First-principles data

| Compound | Symmetry | System | Theory | Remark | Result | expt. |
|---|---|---|---|---|---|---|
| platinum palladium silicide Pt4Pd3Si | I4/mmm | - | PBEsol | - | elastic constant C33 306.4 GPa; elastic constant C44 88.40 GPa; Poisson's ratio (Hill average) 0.392; longitudinal speed of sound in a polycrystal 4.461 km/s; transverse speed of sound in a polycrystal 1.884 km/s; elastic Debye temperature 260.3 K | - |
| CaMgZn2Al intermetallic | I-4m2 | -1.5% biaxial strain in the (001) plane | PBEsol | - | volume 20 Å³/atom | - |
| OSr2Te | P4/nmm | on the lattice of Ba2OTe | r2SCAN | doubtful: two programs disagree under PBEsol | mean distance to the nearest neighbour 2.755 Å | - |
| ZrAuZn intermetallic | P63/mmc | - | HSE06 | - | energy of formation -0.5 eV/atom | - |
| BaAu2Ga2 intermetallic | I4/mmm | - | HSE06 | - | calculated band gap 0.0 eV | - |
| cadmium zinc sulfide CdZn2S3 | I-4m2 | - | PET-OMAD-S (machine-learned potential) | - | volume 21 Å³/atom | - |
| calcium palladium aluminum silicide CaPdAlSi2 | I-4m2 | - | AM05 | - | lowest optical phonon at the zone centre (negative if imaginary) 104.8 cm⁻¹ | - |
| TaNbV4 | F-43m | - | MACE-MPA-0 (machine-learned potential) | - | energy of formation -0.1 eV/atom | - |
| zirconium vanadium indium carbide Zr3VIn2C2 | P3m1 | - | optB86b-vdW | - | energy of formation -0.6 eV/atom | - |
| Sc2InGaO6 | P-3m1 | -3% uniaxial strain along [0001] | r2SCAN | - | calculated band gap 2.7 eV | - |
| MnPb2 intermetallic | I4/mcm | - | HSE06 | - | density of states within about 0.2 eV of the Fermi level 0.443 states/eV per atom; largest spin moment on one atom 4.537 μB | - |
| SrMg4S5 | C2/m | - | r2SCAN | - | density 2.923 g/cm³; mean distance to the nearest neighbour 2.590 Å; lattice constant a 12.60 Å; lattice constant b 3.793 Å; lattice constant c 9.411 Å; β of the conventional cell 119.3 ° | - |
| Zr2CO | P4/mmm | - | rev-vdW-DF2 | - | density of states within about 0.2 eV of the Fermi level 0.368 states/eV per atom; mean Fermi velocity 7.339 10⁵ m/s | - |
| indium iodide InI | Cmcm | - | AM05 | - | volume 36 Å³/atom | volume 37.35 Å³/atom (diffraction) |
| BeCd2Zn2Se5 | Imm2 | - | PET-MAD-S 1.6 (machine-learned potential) | - | bulk modulus 58 GPa | - |
| YZr2Rh intermetallic | P4mm | - | MACE-MPA-0 (machine-learned potential) | - | elastic constant C44 33.51 GPa; Poisson's ratio (Hill average) 0.324; longitudinal speed of sound in a polycrystal 4.201 km/s; transverse speed of sound in a polycrystal 2.146 km/s; elastic Debye temperature 254.1 K | - |
| rhombohedral KNbO3 | - | -0.75% uniaxial strain along [1-100] | WC | - | calculated smallest direct gap 2.964 eV | - |
| Hg2CuTi-type CoSiTi2 | - | - | SevenNet-l3i5 (machine-learned potential) | - | lowest optical phonon at the zone centre (negative if imaginary) 70.87 cm⁻¹ | - |
| Hg5MgS5Se | Cm | - | PBEsol | - | shear modulus (Hill average) 15.39 GPa; Young's modulus (Hill average) 42.39 GPa; highest zone-centre vibration of the computed cell 331.9 cm⁻¹; Poisson's ratio (Hill average) 0.377; longitudinal speed of sound in a polycrystal 3.368 km/s; transverse speed of sound in a polycrystal 1.494 km/s | - |
| Al4Pb intermetallic | I4/m | - | r2SCAN | - | lowest optical phonon at the zone centre (negative if imaginary) 97.07 cm⁻¹ | - |
| Mg3CuNi2In3 intermetallic | P-62m | - | PBEsol | - | volume 17 Å³/atom | - |
| ruthenium copper bismuth oxide RuCuBi2O6 | R3 | - | AM05 | not the ground state; doubtful: this method may have relaxed the cell to another structure than the given one | net moment 0.2 μB/atom | - |
| zinc mercury tin sulfide Zn2HgSnS4 | Pmm2 | - | HSE06 | - | volume 19 Å³/atom | - |
| TiPd5Zn | P4/mmm | - | HSE06 | - | lowest optical phonon at the zone centre (negative if imaginary) 93.14 cm⁻¹ | - |
| Sc3ZrTi2Co6 intermetallic | Cmmm | - | PBEsol | - | bulk modulus 141 GPa | - |
| Na2PRbS4 | I-42m | - | SG4 | - | elastic Debye temperature 228.6 K | - |
| CdCu2Se4Si | I-42m | - | BEEF-vdW | - | energy of formation -0.4 eV/atom | - |
| FrLuTe2 | P63/mmc | - | revPBE0 | - | calculated smallest direct gap 3.062 eV | - |
| La3NOS2 | C2/m | +2.25% shear strain between [100] and [010] | HSE06 | - | calculated band gap 2.9 eV | - |
| BrHIY | P63mc | at 1 GPa | r2SCAN+D3(BJ) | - | lowest optical phonon at the zone centre (negative if imaginary) 21.39 cm⁻¹ | - |
| NbVAu2 intermetallic | P4/mmm | -1.5% biaxial strain in the (110) plane | r2SCAN | - | strain normal to the (110) plane 1.886 % | - |
| MoO4S4W3 | Pm | -3% uniaxial strain along [100] | rVV10 | - | calculated smallest direct gap 1.147 eV | - |